Crystal & Space group & Case & experiment & Functional & Result \\
\hline
chalcopyrite TlCuSe₂ & - & - & - & r²SCAN & magnetic moment 0.0 Bohr magnetons per atom \\
LiAsSe₂ & No. 9 & - & band gap 1.11 eV (powder) & HSE & calculated min. direct gap 1.24 eV \\
ScV2O6 & Cm & - & - & r²SCAN+U & shear elastic modulus 33 GPa; Young modulus 80 GPa \\
AuInI₄ & No. 82 & - & - & r²SCAN+rVV10 & shear elastic modulus 6 GPa; Young modulus 15 GPa \\
Sr3Al2O6 & I4/mmm & - & - & AFQMC on cohesion (with the RPA's size correction) & cohesive energy from auxiliary-field quantum Monte Carlo 5.78 eV per atom; correlation share of E_coh 32.3 % \\
NaCaAsO₄ & No. 63 & - & - & r²SCAN & K0 81 GPa \\
Hf₃Pt₄Sb₄ & No. 121 & - & - & r²SCAN & shear elastic modulus 54 GPa; Young modulus 141 GPa \\
ilmenite-type MgTiO₃ & - & - & bulk modulus 161 GPa (single crystal, high-pressure single-crystal X-ray diffraction) & r²SCAN & K0 179 GPa \\
BiScSe₃ & No. 62 & - & - & rev-vdW-DF2 & volume 27 Å³ per atom \\
Nb₂SnC MAX phase & - & - & - & r²SCAN & volume 16 Å³ per atom \\
SnVO₄ & No. 65 & transition: either & - & HSE06 fit to orders & mean-field magnetic transition temperature from exchange constants fitted to HSE06 energies of spin configurations 38 K; Weiss temperature θ from exchange constants fitted to HSE06 spin-configuration energies 38 K; HSE06 spin-wave bandwidth from exchange constants fitted to magnetic orderings 46 meV \\
As₂TeS₂ & No. 5 & - & - & HSE & calculated VBM–CBM gap 1.6 eV \\
Mn3Fe & Pmmm & (110) surface & - & r²SCAN & WF 4.5 eV \\
Ti₃ZnC₂ MAX phase & - & - & - & GGA-PBEsol & volume 12 Å³ per atom \\
Fe3Pd13 & P4/mmm & element: N & - & r²SCAN & average binding energy per N atom in the voids -1.04 eV; volumetric strain ΔV/V0 due to filling with N 6.9 %; inserted N per f.u. 2; energy of the N-filled structure relative to competing phases 129 meV atom⁻¹; abs(ΔV) per N atom added 8.02 Å^3 \\
C14 TiZn2 & P63/mmc & (21-30) surface & - & GGA-PBEsol & surface energy σ 1.9 J/m² \\